crystal	symmetry	system	functional	remark	result	measured
AuGaClBr3	P1	-	PBEsol	-	directionally averaged hole effective mass (harmonic mean) 1.073 m_0; GH 1.96 GPa; modulus of elasticity (Hill average) 4.85 GPa; Poisson's ratio (Hill) 0.238; polycrystalline longitudinal sound velocity 1.134 km/s	-
Na₃Mn₂SbO₆	C2/m, monoclinic	-	PBEsol	doubtful: the gap is so narrow that the bands may be inverted	directionally averaged hole effective mass (harmonic mean) 3.984 m_0	-
CaIn₂I₄	C2/m, monoclinic	-	PBEsol	doubtful	directionally averaged hole effective mass (harmonic mean) 1.598 m_0	-
C₉H₃Cl₂NO₂S	C2/c, monoclinic	at 4.5 GPa	r²SCAN+D3(BJ)	doubtful	directionally averaged hole effective mass (harmonic mean) 3.581 m_0	-
ScGe₂SbTe₅	P3m1, trigonal	-	r²SCAN+rVV10	-	directionally averaged hole effective mass (harmonic mean) 0.117 m_0	-
WSe2	P-6m2	-	r²SCAN+rVV10	-	directionally averaged hole effective mass (harmonic mean) 0.919 m_0	WSe2 (1H monolayer, P63/mmc): hole mass 0.42 m_e (monolayer, doped, scanning SET compressibility)
AlGaP2Te4Se4	P1	+1% uniaxial strain along [100]	PBEsol	-	directionally averaged hole effective mass (harmonic mean) 0.304 m_0; strain energy 0.398 meV per atom; tension-positive uniaxial stress 0.466 GPa	-
magnesium metagermanate (MgGeO₃)	P2₁/m, monoclinic	uniaxial ε_[010] = +3%, ε⊥ = 0	r²SCAN	-	directionally averaged hole effective mass (harmonic mean) 3.216 m_0	-
C4H10Cl2N10Zn	C2/c	at 8 GPa	r²SCAN	doubtful	directionally averaged hole effective mass (harmonic mean) 6.330 m_0	-
carbon dioxide phase I	-	at 1 GPa	r²SCAN+D4	doubtful	directionally averaged hole effective mass (harmonic mean) 3.836 m_0	-
C₆Br₄O₆Ru₂	C2/m, monoclinic	shear strain of +3.6% between the [100] and [010] directions	r²SCAN+D3(BJ)	doubtful	directionally averaged hole effective mass (harmonic mean) 5.395 m_0	-
thiourea (CH₄N₂S)	P2₁/c, monoclinic	-	rVV10	-	directionally averaged hole effective mass (harmonic mean) 3.060 m_0	-
YLuO3	Pnma	-1.5% biaxial strain in the (100) plane	r²SCAN	-	directionally averaged hole effective mass (harmonic mean) 1.024 m_0; strain energy 5.938 meV per atom; mean in-plane stress σ∥ (positive = tensile) -4.286 GPa	-
ScInN₂	P3m1, trigonal	-	r²SCAN+rVV10	-	directionally averaged hole effective mass (harmonic mean) 0.562 m_0	-
W₃S₂Se₄	P3m1, trigonal	-	rev-vdW-DF2	doubtful	directionally averaged hole effective mass (harmonic mean) 0.928 m_0	-
ZrTi₂GeO₈	Cm, monoclinic	-	r²SCAN	doubtful	directionally averaged hole effective mass (harmonic mean) 5.168 m_0	-
C4H2N10O7	Pc	at 1.5 GPa	SOGGA11	doubtful	directionally averaged hole effective mass (harmonic mean) 3.632 m_0	-
BeCd₆Se₇	R3, rhombohedral	-	GLLB-SC	-	directionally averaged hole effective mass (harmonic mean) 0.286 m_0	-
GeSiO₄	P4̄2₁m, tetragonal	ε_biax = +1.6% in the (001) plane	AM05	-	directionally averaged hole effective mass (harmonic mean) 1.330 m_0	-
Sc₃Ga₂Al₃P₈	Cmm2, orthorhombic	ε_biax = -0.8% in the (001) plane	PBEsol	doubtful	directionally averaged hole effective mass (harmonic mean) 1.148 m_0	-
CaInAlSe₄	I4̄, tetragonal	ε_biax = -2% in the (100) plane	PBEsol	doubtful	directionally averaged hole effective mass (harmonic mean) 0.532 m_0	-
KAg₃ZnC₆N₆	P312, trigonal	using the KAg₃CdC₆N₆ cell parameters	PBEsol	doubtful: it relaxed to a cell whose proportions differ from the given one's by over 8%	directionally averaged hole effective mass (harmonic mean) 0.830 m_0	-
rhombohedral potassium niobate	-	shear strain of +2.25% between the [112̄0] and [11̄00] directions	PBEsol	doubtful	directionally averaged hole effective mass (harmonic mean) 1.524 m_0	-
Cu₄InGaAl₂S₈	Amm2, orthorhombic	uniaxial ε_[100] = +2%, ε⊥ = 0	r²SCAN	-	directionally averaged hole effective mass (harmonic mean) 0.610 m_0; strain energy 3.161 meV per atom; tension-positive uniaxial stress 2.818 GPa	-